Computed values

With HSE06 hybrid DFT, we obtain for In$_2$Al$_3$As$_4$P [I$\bar{4}$m2, #119] an average volume per atom of 24.4 Å3/atom.
Calculations on InSnO3 [P-31m] (-0.8% biaxial strain in the (0001) plane) with PBEsol+D3 yield an average volume per atom of 17.1 Å3/atom.
Calculations on PdGe$_3$P$_4$ [I$\bar{4}$2m, #121] with SevenNet-l3i5 (machine-learned potential) yield an average volume per atom of 20.8 Å3/atom.
With GFN1-xTB (tight binding), we obtain for W$_2$MoReSe$_8$ [Imm2, #44] (+1% equibiaxial strain in (010)) (remark: doubtful: it relaxed to a cell whose proportions differ from the given one's by over 8%) an average volume per atom of 19.3 Å3/atom.
When unstrained C2H6N10O2 (P-1) is measured, the volume is 8.77 Å³/atom (298 K, diffraction). With HSE06+D3, we obtain for C$_2$H$_6$N$_{10}$O$_2$ [P$\bar{1}$, #2] (-2% equibiaxial strain in (001)) an average volume per atom of 8.7 Å3/atom.
Calculations on ordered Hg$_{0.25}$Zn$_{0.75}$S [P3m1, #156] (+2% equibiaxial strain in (0001)) with Stillinger-Weber (force field) yield an average volume per atom of 21.5 Å3/atom.
Calculations on Mg$_2$AgGaTe$_3$Se [Cm, #8] (ordered Cm structure with 67% unlike-atom pairs) with DFT (PBEsol) yield an average volume per atom of 29.9 Å3/atom.
With HSE06 hybrid DFT, we obtain for Ba$_2$IrO$_4$ [I4/mmm, #139] (+2% equibiaxial strain in (001)) an average volume per atom of 15.6 Å3/atom.
Calculations on Nb$_7$Ge [I4/mmm, #139] (+1.5% [110] uniaxial strain) with PET-OMat-S (machine-learned potential) yield an average volume per atom of 18.1 Å3/atom.
With PET-MAD-S 1.6 (machine-learned potential), we obtain for V$_5$Ir$_4$Pd [P4/mmm, #123] an average volume per atom of 13.8 Å3/atom.
Calculations on PtAu$_3$Cu$_2$Al$_{10}$ [Amm2, #38] with PET-MAD-S 1.6 (machine-learned potential) yield an average volume per atom of 15.4 Å3/atom.
Experiment gives S8O (Pca21) at ambient pressure a volume of 23.66 Å³/atom (diffraction). Calculations on S$_8$O [Pca2$_1$, #29] (at a pressure of 4 GPa) with MACE-MPA-0+D3(BJ) (machine-learned potential) yield an average volume per atom of 20.2 Å3/atom.